Computed values

r²SCAN run on La2Pt3Sn3 (space group P63/mcm, #193), nonmagnetic calculation finished: volume = 25.7 Å³ per atom
r²SCAN run on LiCuO2 (space group Fd-3m, #227) finished: volume = 8.5 Å³ per atom
r²SCAN+U run on MoO3 (space group P4bm), no spin finished: volume = 13.7 Å³ per atom [experiment: MoO3 (Pnma): volume 12.68 Å³/atom (293 K, diffraction)]
HSE run on SrLaAuO4 (space group I4mm, #107) finished: volume = 15.5 Å³ per atom
r²SCAN+U run on BeMnAlO4 (space group Pnma) finished: volume = 8.8 Å³ per atom
r²SCAN+rVV10 run on CoTiO2(OH)3 (space group Cm, #8) finished: volume = 8.6 Å³ per atom
r²SCAN+rVV10 run on Li4CaEuPb2 (space group R-3m, #166) finished: volume = 21.7 Å³ per atom
r²SCAN run on LaRhIn (space group P-62m) finished: volume = 23.2 Å³ per atom
HSEsol run on TlSbP2S6 (space group P21, #4) finished: volume = 24.2 Å³ per atom
r²SCAN run on cubic Li3Bi (space group Fm-3m) finished: volume = 18.8 Å³ per atom
r²SCAN run on V2O5 (space group I213, #199) finished: volume = 29.0 Å³ per atom [experiment: V2O5 (Pmmn): volume 12.80 Å³/atom (292 K, diffraction)]
GGA-PBE run on Pb2(BF4)F3 (space group Fdd2, #43), nonmagnetic calculation finished: volume = 18.9 Å³ per atom
r²SCAN+rVV10 run on Mg8O7(OH)2 (space group C2/m) finished: volume = 8.8 Å³ per atom
r²SCAN+U run on Be2Fe(PO4)2 (space group P-3, #147) finished: volume = 10.2 Å³ per atom
r²SCAN run on Ni4CuZn3 (space group P4/mmm, #123) finished: volume = 11.4 Å³ per atom
r²SCAN run on Th2Ga (space group I4/mcm) finished: volume = 27.8 Å³ per atom [experiment: volume 27.75 Å³/atom (diffraction)]